Within DFT-PBE, β-Zn2V2O7 (space group C2/m) is found to have a formation enthalpy of -2.03 eV per atom.
Within PET-OMat-S (machine-learned potential), a 2D slab of Bi₂PbTe₄ is found to have an average in-plane Young's modulus of the sheet of 54.25 N/m.
HgTe (space group P6₃mc) was studied in DFT-PBEsol, where its volume equals 34.6 A^3/atom. Experimentally, HgTe (F-43m) has a volume of 33.85 Å³/atom (diffraction).
Within PW91, NbTaN (space group P3m1) is found to have an electronic density of states near the Fermi level (within about 0.2 eV) of 0.378 states/eV per atom and a mean carrier speed at the Fermi energy of 6.423 10⁵ m/s.
Within DFT-PBEsol, Pb2TiSnO6 (space group P4/mmm) (remark: doubtful: it includes the strain energy of another functional's geometry) is found to have a formation enthalpy of -1.87 eV per atom.
CoNiO₂ (space group R3̄m) (on the lattice of PtCoO2) was studied in DFT-PBE, where its net spin moment equals 0.19 Bohr magnetons per atom.
Within LAK, 2H-WSe₂ (space group P6₃/mmc) (+1% uniaxial strain along [11-20]) is found to have a calculated Eg of 1.05 eV. As measured, unstrained WSe2 (2H, P63/mmc) has a band gap of 1.2 eV (bulk, indirect).
WCrN₂ (space group P3̄m1) (-2% uniaxial strain along [0001]) was studied in DFT-PBEsol (remark: doubtful), where its a-axis length equals 2.788 Å, its c-axis length equals 5.281 Å, its volumetric mass density equals 12.33 g cm⁻³, its mean nearest-neighbor separation equals 2.053 Å, its minimum distance from W to its nearest neighbors equals 2.143 Å and its first-shell W bond distance (max.) equals 2.143 Å.
RuO₄ (space group C2/c) (-0.8% uniaxial strain along [001]) was studied in rev-vdW-DF2 (remark: doubtful), where its harmonic mean of the directional hole effective masses equals 2.773 m_e.
Bi2O2Se (space group I4/mmm) (+4.5% uniaxial strain along [001]) was studied in MACE-MPA-0+D3(BJ) (machine-learned potential), where its strain energy equals 12.16 meV atom⁻¹ and its applied uniaxial stress (σ > 0 for tension) equals 4.535 GPa.
Within hybrid DFT (HSE06), Al₂YLaO₆ (space group Imm2) is found to have a calculated Eg of 5.77 eV.
Within DFT (r2SCAN), Ga₄InSb₅ (space group I4̄m2) is found to have a formation enthalpy of -0.22 eV per atom.
Within DFT-PBEsol, Al₂Ni₉Ge (space group P4/mmm) is found to have a highest spin moment of any atom of 0.234 Bohr magnetons.
Within WC, TiNbO4 (space group P21/c) is found to have a highest spin moment of any atom of 0.216 Bohr magnetons.
Within DFT-PBEsol, TiLa₂MgO₆ (space group P4/mmm) (remark: doubtful) is found to have an electron band mass of 0.60 m_e.
FeB-type TiSi (space group Pnma) (+2% uniaxial strain along [001]) was studied in DFT (r2SCAN), where its electronic density of states near the Fermi level (within about 0.2 eV) equals 0.292 states/eV per atom, its strain energy equals 5.040 meV atom⁻¹ and its applied uniaxial stress (σ > 0 for tension) equals 5.489 GPa.
Within DFT-PBEsol, Al₄Pt₂W₃ (space group C222) is found to have a volumetric mass density of 12.85 g cm⁻³, a mean nearest-neighbor separation of 2.637 Å, an a-axis length of 4.776 Å, a b-axis lattice constant of 8.352 Å, a c-axis length of 6.799 Å and a mean Pt-site bond distance (CN = 10) of 2.728 Å.
Within MACE-MPA-0 (machine-learned potential), AlGaN2 (space group P3m1) (remark: without LO-TO splitting) is found to have an ω_max(Γ) of 698 cm⁻¹.
K2RbBiI6 (space group Fm-3m) was studied in DFT-PBEsol, where its volume equals 52.5 A^3/atom.
Within DFT-PBE, Mo₂Ti₂CN₃ (space group P3m1) (remark: doubtful) is found to have a net spin moment of 0.15 Bohr magnetons per atom.
MoNb₃Si₈ (space group P2/m) (on the lattice of W3MoSi8) was studied in optB86b-vdW, where its electronic density of states near the Fermi level (within about 0.4 eV) equals 0.291 states/eV per atom.
Within DFT-PBE, Ti₂ZrN₃ (space group P3̄m1) (+1.5% biaxial strain in the (0001) plane) is found to have an electronic density of states near the Fermi level (within about 0.2 eV) of 0.366 states/eV per atom.
Within AM05, TiTaO4 (space group P-421m) (-2.25% biaxial strain in the (001) plane, other dimensions held) is found to have a net spin moment of 0.13 Bohr magnetons per atom.
Within GFN1-xTB (tight binding), GeSi₅ (space group Imm2) is found to have a volume of 22.4 A^3/atom.
Within DFT-PBE, GaIn₂P₃ (space group P3m1) is found to have an elastic constant C33 of 129.7 GPa, an elastic constant C44 of 31.50 GPa, a polycrystalline Poisson's ratio ν (Hill average) of 0.265, a calculated Vickers hardness (empirical relation) of 5.340 GPa, a polycrystalline longitudinal sound velocity of 5.001 km/s and a transverse elastic wave velocity in the polycrystal of 2.829 km/s.
Within DFT (LDA), Al₂ZnP₂I₂ (space group R3m) is found to have a volume of 25.5 A^3/atom.
MnK₆Te₄ (space group P6₃mc) (spins alternating (0001) planes) was studied in DFT-PBE (remark: doubtful: it includes the strain energy of another functional's geometry), where its energy relative to the FM-initialized state equals -3.03 meV per Mn atom.
Within DFT (LDA), a sheet of VPBr (+2% biaxial strain in its plane) is found to have an electronic density of states near the Fermi level (within about 0.2 eV) of 0.969 states/eV per atom.
Within MACE-MPA-0 (machine-learned potential), AgMn4O8 (space group R-3m) (+2.4% uniaxial strain along [11-20], other dimensions held) is found to have a strain energy of 1.930 meV atom⁻¹ and an applied uniaxial stress (σ > 0 for tension) of 3.742 GPa.
FeLiK₂P₂ (space group Ibam) was studied in DFT-PBE, where its formation enthalpy equals -0.46 eV per atom.
Within DFT-PBE, Lu₄S₅O (space group Cm) is found to have a harmonic mean of the directional hole effective masses of 0.490 m_e.
Within RPBE, fcc Ir (space group Fm3̄m) is found to have an electronic density of states near the Fermi level (within about 0.2 eV) of 0.967 states/eV per atom and a mean carrier speed at the Fermi energy of 7.605 10⁵ m/s.